When CuRh (Pmma) is calculated with GGA-PBE, the lattice constant a is 4.341 Å, the lattice constant b is 2.687 Å, the lattice constant c is 4.555 Å, the density is 10.40 g/cm³, the mean distance to the nearest neighbour is 2.605 Å and the shortest distance from Rh to another atom is 2.613 Å. We ran MACE-MPA-0 (machine-learned potential) on Sn$_{2}$PbSrO$_{6}$ (Amm2) (ε_[010] = +1.5%, uniaxial) and found that its volume is 14 Å³/atom. When Zn$_{2}$SSe (P-4m2) ((110) in-plane biaxial strain of -1.5%) is calculated with PET-OMat-S (machine-learned potential), the volume is 22 Å³/atom. We ran GGA-PBEsol on VGeSi (F222) and found that its density of states within about 0.2 eV of the Fermi level is 0.610 states/eV per atom. When Ni2GeSi (Pmc21) (+3% biaxial strain in the (001) plane, other dimensions held) is calculated with PBE+rVV10L, the density of states within about 0.2 eV of the Fermi level is 0.344 states/eV per atom, the energy relative to the unstrained cell is 21.86 meV/atom and the mean in-plane stress, positive in tension is 8.602 GPa. We ran GGA-PBE on Sn$_{2}$GeC$_{2}$ (R3m) and found that its formation energy is 0.7 eV/atom. We ran GGA-PBEsol on ReTe$_{2}$ (P-3m1) and found that its density of states within about 0.2 eV of the Fermi level is 0.722 states/eV per atom, its mean Fermi velocity is 3.235 10⁵ m/s, its spin polarisation near the Fermi level is 53.70 % and its largest spin moment on one atom is 1.176 μB. We ran rev-vdW-DF2 on Al$_{2}$B$_{3}$N$_{4}$P (Cm) (pressurized to 6 GPa) and found that its longest distance from B to its first shell of neighbours is 1.404 Å and its change in volume is -7.464 %. When Sn$_{2}$Pb$_{3}$S$_{2}$Se$_{3}$ (R3m) ((001) in-plane biaxial strain of +1.5%) is calculated with GGA-PBEsol, the energy relative to the unstrained cell is 2.848 meV/atom and the mean in-plane stress, positive in tension is 1.138 GPa. When Al$_{3}$In$_{3}$LuMg (P-4m2) is calculated with GGA-PBEsol, the volume is 21 Å³/atom. When CaCu5-type LaNi5 (P6/mmm) (+1.5% biaxial strain in the (11-20) plane) is calculated with GGA-PBEsol (remark: doubtful: the average over energy may be far from the value at the Fermi level itself, and can even change the other way), the density of states within about 0.2 eV of the Fermi level is 1.059 states/eV per atom. When NiIrGeSi (Pm) ((001) in-plane biaxial strain of -0.75%) is calculated with SCAN, the theoretical band gap is 0.0 eV. When RuTiZrSr$_{3}$O$_{9}$ (P3m1) (ε_[0001] = -2.4%, uniaxial) is calculated with LDA+U, the magnetic moment is 0.1 μB/atom. As measured, unstrained SiC (4H, P63mc) has a hole mass of 1 m_e (density-of-states). When 4H-SiC (+3% strain along [0001], no Poisson relaxation) is calculated with GFN1-xTB (tight binding), the hole mass (harmonic mean over directions) is 0.994 m_e, the energy relative to the unstrained cell is 13.70 meV/atom and the uniaxial stress, positive in tension is 12.66 GPa. We ran LDA on a 2D form of SnSb$_{2}$Te$_{4}$ (uniaxial ΔL/L$_{0}$ = +3% along the in-plane direction orthogonal to a shortest lattice vector) and found that its electron affinity is 4.7 eV. When Gd3TiCo (C2/m) is calculated with PBE+U, the largest spin moment on one atom is 7.070 μB. We ran PET-OMAD-S (machine-learned potential) on ZnCdO$_{2}$ (P3m1) (under biaxial strain of +2.4% in the (0001) plane, other dimensions fixed) and found that its energy relative to the unstrained cell is 11.43 meV/atom and its mean in-plane stress, positive in tension is 5.200 GPa. When Eu2Sc2O5 (Ima2) is calculated with PBE+U, the magnetic moment is 1.6 μB/atom. Experimentally, NiAl (Pm-3m) has a C44 of 116.8 GPa (single crystal). When B2 NiAl (Pm-3m) is calculated with LDA, the elastic constant C44 is 134.8 GPa. When CsRbTiCl6 (F-43m) is calculated with GGA-PBE, the bulk modulus is 10 GPa. When K2S (Fm-3m) is measured, the volume is 33.65 Å³/atom (diffraction). When K2S (P63/mmc) is calculated with LDA, the volume is 26 Å³/atom. We ran r²SCAN on ZrS2 (P21/c) and found that its energy relative to the P42/nmc structure is -175.3 meV/atom. We ran LDA on TaInO$_{2}$ (R-3m) (pressurized to 15 GPa) (remark: doubtful) and found that its mean Fermi velocity is 6.868 10⁵ m/s. We ran GGA-PBE on WTiO$_{5}$ (I4mm) and found that its lattice constant a is 5.175 Å, its lattice constant c is 9.290 Å, its density is 4.160 g/cm³ and its mean distance to the nearest neighbour is 1.861 Å.